DFT results

We ran PET-OMAD-S (machine-learned potential) on SnCd5S2Te4 [Cm] (remark: without LO-TO splitting) and found that its top optical phonon is 185 cm⁻¹.

We ran DFT-r2SCAN on BaGeSb [P-6m2] and found that its density is 5.526 g/cm³, its mean distance to the nearest neighbour is 3.112 Å, its lattice constant a is 4.868 Å, its lattice constant c is 4.857 Å and its mean distance from the Sb site to its 3 nearest neighbours is 2.811 Å.

We ran r2SCAN+SOC on TaIrGa5 [P4/mmm] (constrained to the ZrIrGa5 lattice) and found that its density of states within about 0.2 eV of the Fermi level is 0.384 states/eV per atom.

We ran TPSS on zinc germanium nitride [I-42d] (remark: doubtful: it includes the strain energy of another functional's geometry) and found that its energy of formation is -0.15 eV per atom.

When Li3CeBi2 [P-3m1] (-0.75% biaxial strain in the (10-10) plane) is calculated with r2SCAN+SOC, the net moment is 0.17 μB per atom.

When Ce3AlN [Pm-3m] is calculated with AM05, the net moment is 0.34 μB per atom.

We ran DFT-PBEsol on Rb2InGaH4 [Amm2] and found that its mean electron mass is 0.12 electron masses.

When Pd3AuSn2 [P-3m1] is calculated with DFT (LDA), the energy of formation is -0.41 eV per atom.

When Ge5Si3 [Pm] (+3.6% biaxial strain in the (001) plane, other dimensions held) is calculated with MACE-MPA-0 (machine-learned potential), the lowest optical phonon at the zone centre (negative if imaginary) is 79.37 cm⁻¹.

We ran r2SCAN-L on InAlGe2 [P4/mmm] (constrained to the InAlSn2 lattice) and found that its density of states within about 0.2 eV of the Fermi level is 0.453 states/eV per atom and its mean Fermi velocity is 8.725 10⁵ m/s.

When Sc4SnC2Se [P-6m2] is calculated with HISS, the density of states within about 0.2 eV of the Fermi level is 0.148 states/eV per atom.

We ran PET-OMat-S (machine-learned potential) on CaNiSn [P4/nmm] and found that its volume is 22.7 Å³ per atom.

We ran DFT-r2SCAN on wurtzite InSb [P63mc] and found that its lattice constant a is 4.623 Å, its lattice constant c is 7.609 Å, its density is 5.579 g/cm³, its mean distance to the nearest neighbour is 2.836 Å, its shortest distance from Sb to its first shell of neighbours is 2.836 Å and its longest distance from Sb to its first shell of neighbours is 2.846 Å. In experiments on InSb (P63mc), a = 4.571, c = 7.522 Å (nanostructure, X-ray diffraction). In experiments on InSb (cubic -43m, F-43m), the density is 5770 kg/m³.

When GaB2P3 [Imm2] is calculated with DFT-PBEsol, the hole mass (harmonic mean over directions) is 0.276 m_e, the shear modulus (Hill average) is 104.3 GPa, the Young's modulus (Hill average) is 248.1 GPa, the Poisson's ratio (Hill average) is 0.189 and the Vickers hardness (empirical estimate) is 15.76 GPa.

When C2Br4S2 [P21/c] (on the lattice of C2Cl4S2) is calculated with rVV10 (remark: without LO-TO splitting), the top optical phonon is 768 cm⁻¹.

When CuAu-ordered copper aluminum diselenide (-0.8% [110] uniaxial strain) is calculated with vdW-DF-cx, the energy relative to the unstrained cell is 0.194 meV/atom and the uniaxial stress, positive in tension is -0.348 GPa.

When PtCuAl6 [P4/mmm] is calculated with DFT-PBEsol, the lowest optical phonon at the zone centre (negative if imaginary) is 65.67 cm⁻¹.

We ran EAM (force field) on MgMoPt6 [P4/mmm] and found that its lowest optical phonon at the zone centre (negative if imaginary) is 65.38 cm⁻¹.

When HfYB4 [Pmmm] is calculated with PET-OMAD-S (machine-learned potential), the energy of formation is -0.83 eV per atom.

When Hf2Sn [Fmmm] is calculated with DFT-r2SCAN, the density of states within about 0.4 eV of the Fermi level is 0.543 states/eV per atom and the highest zone-centre vibration of the computed cell is 180.2 cm⁻¹.

When Cs2AuCuSe2 [C2/m] is calculated with SevenNet-0 (machine-learned potential), the energy of formation is -0.77 eV per atom.

When YGaAl2 [P4/mmm] is calculated with MS-B86bl, the volume is 19.3 Å³ per atom.

We ran optB88-vdW on MgGeSe2 [P-3m1] and found that its energy of formation is -0.80 eV per atom.

We ran GAM on Cr7Ge [Pm-3] (+1% (001) biaxial strain) and found that its volume is 11.9 Å³ per atom.

When Hf3V3C2N4 [P3m1] (on the lattice of Ti3V3C2N4) is calculated with r2SCAN+SOC, the calculated band gap is 0.00 eV.

When Ba3PtN [Pm-3m] is calculated with PET-OMAD-S (machine-learned potential), the shear modulus (Hill average) is 15.65 GPa, the Young's modulus (Hill average) is 41.19 GPa, the elastic constant C11 is 71.93 GPa, the elastic constant C12 is 20.08 GPa, the elastic constant C44 is 11.02 GPa and the Poisson's ratio (Hill average) is 0.316.

We ran PET-OMat-S (machine-learned potential) on FeNbF6 [Fm-3m] (remark: without LO-TO splitting) and found that its top optical phonon is 624 cm⁻¹.

We ran DFT (LDA) on strontium digermanide [I41/amd] and found that its volume is 24.1 Å³ per atom. In experiments on SrGe2 (P-3m1), the volume is 25.11 Å³/atom (diffraction).

We ran DFT-PBEsol on Ag2ZnTiS4 [I-4] (remark: without LO-TO splitting) and found that its top optical phonon is 403 cm⁻¹.

We ran DFT-r2SCAN on Li3Ga [Fm-3m] (-1.2% biaxial strain in the (110) plane) and found that its volume is 15.6 Å³ per atom.

When Na3AuC4N4 [R3c] is calculated with DFT-PBEsol, the calculated band gap is 4.22 eV.

We ran PBEsol+D3(BJ) on Na3AuO [Pm-3m] (+1% biaxial strain in the (001) plane) and found that its volume is 18.0 Å³ per atom.